We ran r²SCAN on Bi₂MnScO₆ in No. 15 and found that its modulus of rigidity is 61 GPa and its Young's modulus is 152 GPa. When tetradymite-type Sb₂Te₂Se in No. 166 is calculated with an independent-particle absorption spectrum (r2SCAN+rVV10, shifted to G0W0's gap) (remark: 0.36 eV above the gap), the photon energy at which the absorption coefficient reaches 1 μm⁻¹ is 0.74 eV. We ran GLLB-SC on zircon-type NbBO₄ and found that its computed GLLB-SC direct–fundamental gap difference is 0.02 eV. We ran HSE06 on InGeTe3 in R-3 and found that its net spin moment is 0.0 μ_B/atom. When Nd₂CdO₂Se₂ in No. 137 is calculated with an independent-particle absorption spectrum (r2SCAN, shifted to HSE06's gap) (remark: 4f levels left out), the computed absorption onset relative to the band gap is 0.04 eV, the Δn at 589 nm is 0.059 and the real refractive index (589 nm) is 2.54. We ran anisotropic Eliashberg theory in r2SCAN on BaNiGe in Pnma and found that its anisotropic Eliashberg Tc (r2SCAN, with any spin-orbit correction) is 1.6 K. We ran GGA-PBEsol on Fe₅Ir₃ in No. 65 and found that its mean spin polarization of the phonon-limited electrical conductivity is 47 %, its maximum current spin polarization in any direction (electron–phonon scattering only) is 54 %, its absolute value of the average spin polarisation of the phonon-limited current is 47 % and its phonon-limited resistivity along the most conductive direction at 300 K is 24.26 μΩ·cm. We ran r²SCAN on a (0001)-oriented surface of La₃BiO₆ in No. 148 and found that its surface energy γ is 0.6 J m⁻². When TlBa₅I₄ in No. 87 is calculated with r²SCAN, the ρ(300 K) is 91 μΩ·cm. Measurements on BaO2 (I4/mmm) find a volume of 16.33 Å³/atom (diffraction). When tetragonal barium dioxide is calculated with r2SCANh, the V/N is 16 Å3/atom. When Bi₂Sn₂Te₅ in No. 164 is calculated with HSEsol, the net spin moment is 0.0 μ_B/atom. When ordered Mg₀.₂Zn₀.₈O in No. 8 (temperature: 300) is calculated with HSE06, the c-axis lattice thermal conductivity at 300 K from the Boltzmann transport equation with HSE06 is 26.45 W/(m·K). We ran r2SCAN+rVV10 on LiHgI₃ in No. 36 and found that its enthalpy of formation is -0.7 eV atom⁻¹. When Cu₂InBSe₄ in No. 82 is calculated with HSE06, the computed bandgap energy is 1.7 eV. We ran HSE06 on BaHo₂PdO₅ in No. 127 (remark: 4f levels left out) and found that its computed min. direct gap is 4.02 eV and its computed electronic band gap Eg with SOC included is 3.85 eV. When a (001)-oriented surface of Bi₂ScS₄Br in No. 62 is calculated with r2SCAN+rVV10, the surface energy γ is 0.2 J m⁻².